Calculated properties

zinc blende ZnO, +2.25% shear strain between [110] and [001] / HSE06 hybrid DFT / calculated minimum direct band gap 2.364 eV / median optical transition energy E_med 9.110 eV [observed: unstrained ZnO (zinc blende, F-43m): band gap = 3.27 eV]
SnSe (P21/m), -3% uniaxial strain along [100] / HSE06 hybrid DFT / calculated minimum direct band gap 0.784 eV / m_h* (harmonic average over directions) 0.114 m_e [observed: unstrained SnSe (orthorhombic, Pnma): smallest direct gap = 1.2 eV (300 K); unstrained SnSe (orthorhombic, distorted NaCl, Pnma): hole mass = 0.15 m_e]
C10H10Br4N2Zn (P2_1/c) / PBEsol+D3 / calculated minimum direct band gap 1.555 eV
MgCd5ZnTe7 (R3m) / HSE06 hybrid DFT / calculated minimum direct band gap 1.647 eV
Sr3Mg2Ag2As4 (P-3m1) / HSE06 hybrid DFT / calculated minimum direct band gap 0.811 eV
Pb2TiSiO6 (P4/mmm) / DD-r2SCANH / calculated minimum direct band gap 2.144 eV
alpha-N (Pa-3), at 2 GPa / DD-PBE0 / calculated minimum direct band gap 13.57 eV [observed: N2 (Pa-3): optical gap = 8.5 eV (film, 6 K, VUV absorption)]
Sn5SiN8 (R-3m) / HSE06 hybrid DFT / calculated minimum direct band gap 1.615 eV
C40H24S2 (P-1), at 3 GPa / MN12-SX / calculated minimum direct band gap 0.952 eV [observed: C40H24S2 (P-1): optical gap = 1.81 eV (film, UV-vis absorption onset)]
C12H4F4Cl2O2 (P-1) / HISS / calculated minimum direct band gap 2.966 eV
Ba3Sr5Ti8O24 (P4/mmm) / B3LYP / calculated minimum direct band gap 3.518 eV
MgCd3O4 (P-4m2) / HSE12 / calculated minimum direct band gap 1.987 eV
Pb2Mg2SSe3 (P4mm), at 4.5 GPa / M06-HF / calculated minimum direct band gap 5.892 eV
Al3GaSe6 (Cm), +1.5% biaxial strain in the (001) plane / HSE06 hybrid DFT / calculated minimum direct band gap 3.102 eV / m_h* (harmonic average over directions) 0.596 m_e / ΔE vs. the undeformed cell 2.279 meV/atom / mean biaxial stress (tension positive) 0.928 GPa
Cs3K2AgSb2 (R-3m), -2.4% biaxial strain in the (10-10) plane / AM05 / calculated minimum direct band gap 1.363 eV
lithium metagermanate (Imm2) / HSE06 hybrid DFT / calculated minimum direct band gap 4.957 eV / m_h* (harmonic average over directions) 2.115 m_e [observed: Li2GeO3 (Cmc21): optical gap = 6.0 eV]